First-principles data

ISi2Te2 (P-1) by r²SCAN+D3(BJ) -> formation energy -0.21 eV/atom
CaTiF5 (C2/c), Pb substituting for Ti, 25% Pb by r2SCAN -> net spin moment of the cell 2 μB, largest spin moment on one atom 0.664 μB
B3Co4 (C2/c), neutral vacancy on the boron sublattice (10-fold site), 42-atom host supercell, B-rich regime by PBEsol -> formation energy 1.85 eV
Sc2IrCo (Fm-3m), (110) surface, 8.9 Å film by HSE06 -> density of states within about 0.2 eV of the Fermi level 0.390 states/eV per atom, spin polarisation near the Fermi level 10.72 %, largest spin moment on one atom 1.735 μB
Ti2Co (I4/mmm), (100) surface, 11.8 Å film by HSE06 (remark: doubtful) -> work function 3.56 eV
BaLaNO (Pmc21), neutral nitrogen self-interstitial, periodic cell with 32 atoms by r²SCAN0 -> theoretical widest gap near the Fermi level 2.305 eV, theoretical gap between filled and empty levels 2.305 eV, net spin moment of the cell 1 μB, largest spin moment on one atom 0.210 μB
AuC2CuV4 (P-6m2), nickel-for-copper substitution, 1 out of 4 by r2SCAN -> density of states within about 0.4 eV of the Fermi level 0.644 states/eV per atom
AsBiCd2O6 (Cmc21) by r2SCAN -> lattice constant a 8.659 Å, lattice constant b 11.97 Å, lattice constant c 5.463 Å
Zn4SSePo2 (I-42m) by TASK -> electron effective mass 0.12 m_e
Mg5O6V (C2/m), (010)-oriented surface, film thickness 13.4 Å by r2SCAN -> mean distance to the nearest neighbour 2.056 Å, distance between the film's outermost nuclei 11.85 Å, shortest distance between two atoms 1.961 Å
Al4TaTi (Cmcm) by MACE-MPA-0 (machine-learned potential) -> lowest optical phonon at the zone centre (negative if imaginary) 103.4 cm⁻¹
Si4Ta3Ti2 (P21/c) by HSE12s -> volume 15.4 Å³/atom
Co3Pt4W2 (C2/m) by PBEsol -> bulk modulus 290 GPa
AlIn3Mn6Sn2Zr (P-6m2) by BEEF-vdW (remark: doubtful: it includes the strain energy of another functional's geometry) -> formation energy 0.04 eV/atom
Y2HfO5 (Cmcm), (001) surface, 16.1 Å film by vdW-DF-C09 -> ionization potential 4.32 eV
O3PbZr (P21/c), (100)-oriented surface, film thickness 13.9 Å by HSE06 -> mean distance to the nearest neighbour 2.067 Å, distance between the film's outermost nuclei 12.30 Å, shortest distance between two atoms 1.930 Å
Ba2O5W (Pnma), silver-for-tungsten substitution, 1 out of 4 by HSE06 -> theoretical widest gap near the Fermi level 1.927 eV, theoretical gap between filled and empty levels 0.475 eV, net spin moment of the cell 1 μB, largest spin moment on one atom 0.836 μB [measured: undoped Ba2O5W (Pnma): band gap = 3.9 eV (powder, UV-vis diffuse reflectance)]
GeTiY (I4/mmm), neutral vacancy on the germanium sublattice, 30-atom supercell, referenced to the pure elements by r2SCAN -> formation energy 3.69 eV
CdO (Fm-3m), (001)-oriented surface, film thickness 21.2 Å by r2SCAN (remark: doubtful: two programs disagree under PBEsol) -> share of 589 nm light that the free film absorbs 5.999 %
Co2SiZn (Cmmm) by r2SCAN -> bulk modulus 207 GPa
Al4GaN3As2 (P1) by r2SCAN -> volume 14.5 Å³/atom
La3Ga2Ge4, (001) film, about 8 Å thick (on the ordered crystal's own axes) by optB88-vdW -> density of states within about 0.2 eV of the Fermi level 0.457 states/eV per atom
CdHg2S5Zn2 (R3m), (11-20)-oriented surface, film thickness 4.0 Å by HSEsol+SOC -> theoretical smallest direct gap 2.784 eV
AsNiPZr2 (P63/mmc) by PET-OMat-S (machine-learned potential) -> volume 17.0 Å³/atom